First-principles data

compound & symmetry & system & method & remark & result & experimental value \\
\hline
Ge$_{2}$Si$_{3}$C$_{2}$ & R3m & - & DFT-PBEsol & - & lowest optical-branch frequency at the BZ center (negative for an imaginary mode) 43.08 cm-1 & - \\
iron palladium carbide Fe$_{3}$PdC & Pm$\bar{3}$m & - & DFT-HSE06 & - & density of electronic states g(E) within roughly 0.2 eV on either side of the Fermi level 0.399 states/eV per atom; degree of spin polarisation around E$_{F}$ -81.54 %; highest spin magnetic moment among all atomic sites 3.295 μ_B & - \\
TiRuCN & P$\bar{3}$m1 & - & optB88-vdW & - & density of electronic states g(E) within roughly 0.2 eV on either side of the Fermi level 0.673 states/eV per atom & - \\
rubidium strontium bismuth bromide RbSrBiBr$_{6}$ & P312 & - & optPBE-vdW & doubtful & direction-averaged hole mass m$_{h}$ (harmonic mean) 7.111 m_e & - \\
sodium lithium selenide NaLiSe & P4/nmm & - & DFT-PBEsol & - & second-order elastic constant C$_{33}$ 55.31 GPa; second-order elastic constant C$_{44}$ 20.36 GPa; Poisson's ratio (Hill) 0.233; aggregate compressional wave velocity V$_{P}$ 4.391 km/s; isotropic aggregate V$_{S}$ 2.591 km/s; Θ$_{D}$ (elastic) 316.4 K & - \\
MgHg$_{4}$STe$_{4}$ & Imm2 & - & DFT-r2SCAN & - & volume per atom 33 Å^3/atom & - \\
cobalt iron oxide CoFeO$_{3}$ & R3c & in the TiFeO$_{3}$ lattice & SevenNet-0 (machine-learned potential) & - & lowest optical-branch frequency at the BZ center (negative for an imaginary mode) 53.98 cm-1 & - \\
Rb2CdCl2Br2 & I4/mmm & - & SOGGA & - & G$_{Hill}$ 7.90 GPa; Hill Young's modulus E$_{H}$ 20.95 GPa; second-order elastic constant C$_{11}$ 41.44 GPa; second-order elastic constant C$_{12}$ 9.37 GPa; second-order elastic constant C$_{13}$ 11.14 GPa & - \\
B$_{6}$AlP$_{5}$As$_{2}$ & R3m & - & PET-OMat-S (machine-learned potential) & - & G$_{Hill}$ 87.99 GPa; Hill Young's modulus E$_{H}$ 214.1 GPa; second-order elastic constant C$_{11}$ 248.2 GPa; second-order elastic constant C$_{12}$ 37.60 GPa; second-order elastic constant C$_{13}$ 70.61 GPa; second-order elastic constant C$_{33}$ 288.1 GPa & - \\
Ga$_{2}$Si$_{2}$O$_{7}$ & C2/m & - & DFT-PBEsol & - & isotropic aggregate V$_{S}$ 3.689 km/s; Θ$_{D}$ (elastic) 566.0 K & - \\
α′-Ag3In & Pm-3m & +1.8% shear strain between [110] and [001] & PET-MAD-S 1.6 (machine-learned potential) & - & strain-induced change in total energy 0.548 meV atom⁻¹; tangential stress 0.544 GPa & - \\
Sr$_{4}$La$_{2}$AlInO$_{2}$ & I4/mmm & - & DFT-PBEsol & - & bulk elastic modulus 53 GPa & - \\
calcium aluminum indium oxide Ca$_{2}$AlIn$_{3}$O$_{8}$ & Pm & - & DFT-r2SCAN & - & theoretical density 5.270 g/cm^3; mean distance to the closest neighbouring atom 2.091 Å; lattice parameter a 6.080 Å; b 4.093 Å; cell length c 7.519 Å; β (conventional cell) 102.6 deg & - \\
Janus SnSSe & P3m1 & +2% uniaxial strain along [11-20] & PET-OMAD-S+D3(BJ) (machine-learned potential) & doubtful: it relaxed to a cell whose proportions differ from the given one's by over 8% & volume per atom 22 Å^3/atom & - \\
Sr6SnO8 & Fm-3m & - & DFT-PBEsol & - & second-order elastic constant C$_{44}$ 50.02 GPa; Poisson's ratio (Hill) 0.251; aggregate compressional wave velocity V$_{P}$ 5.738 km/s; isotropic aggregate V$_{S}$ 3.307 km/s; Θ$_{D}$ (elastic) 423.8 K & - \\
Li$_{3}$AsO$_{4}$ & I$\bar{4}$2m & - & GAM & - & second-order elastic constant C$_{33}$ 88.98 GPa; second-order elastic constant C$_{44}$ 56.08 GPa; Poisson's ratio (Hill) 0.250; aggregate compressional wave velocity V$_{P}$ 6.111 km/s; isotropic aggregate V$_{S}$ 3.530 km/s; Θ$_{D}$ (elastic) 524.9 K & - \\
stannite SnHgCu2Te4 & - & - & MACE-MPA-0 (machine-learned potential) & - & volume per atom 31 Å^3/atom & - \\
SiO$_{2}$ & Ibam & -1.2% (010) biaxial strain & PET-OMat-S (machine-learned potential) & - & strain-induced change in total energy 0.966 meV atom⁻¹; average in-plane stress (tensile positive) -0.951 GPa & - \\
tetragonal Mn$_{3}$Ga & - & - & r²SCAN+rVV10 & - & density of electronic states g(E) within roughly 0.2 eV on either side of the Fermi level 0.519 states/eV per atom; average Fermi velocity 3.417 10⁵ m/s; degree of spin polarisation around E$_{F}$ -68.14 %; highest spin magnetic moment among all atomic sites 3.717 μ_B & ordered moment 3 μB (powder, for Mn, neutron diffraction) \\
BiAlSe3 & R3m & - & rVV10 & - & CBM effective mass 0.27 m_e & - \\
K2LaYTe4 & P2/m & - & r²SCAN+D3(BJ)-ATM & - & formation energy from the elements -1.7 eV/atom & - \\
Ca$_{2}$AuIn intermetallic & P4/mmm & - & DFT-HSE06 & doubtful: it relaxed to a cell whose proportions differ from the given one's by over 8% & bulk elastic modulus 40 GPa & - \\
CuAu-ordered InGaP2 & P-4m2 & 1 + 1 superlattice & DFT-PBEsol & - & κ$_{L}$ perpendicular to c at 300 K 56.15 W/mK; lattice thermal conductivity parallel to c (300 K) 49.08 W/mK & - \\
rubidium gallium hydride RbGaH$_{4}$ & F$\bar{4}$3m & - & SevenNet-l3i5+D3(BJ) (machine-learned potential) & - & volume per atom 17 Å^3/atom & - \\